DFT results

Task: estimate the HSE06+D3 result for LiGe₂N₃ (space group Cmc2₁).
Answer: calculated E_gap 4.60 eV
As measured, it has a band gap of 4.16 eV.

Task: estimate the HSE06 hybrid DFT result for Mg₈AuBe₇Si₁₆P₃₂ (space group I4̄).
Answer: calculated E_gap 0.42 eV

Q: What does HSE06 hybrid DFT give for Ba₄O₃(OH)₂ (space group P3̄m1)?
A: The calculated E_gap is 3.86 eV.

Q: What does r2SCAN meta-GGA give for SiAs (silicon monoarsenide) (space group P6₃/mmc)?
A: The calculated E_gap is 0.97 eV.
Experiment gives SiAs (C2/m) a band gap of 1.45 eV (powder, diffuse reflectance).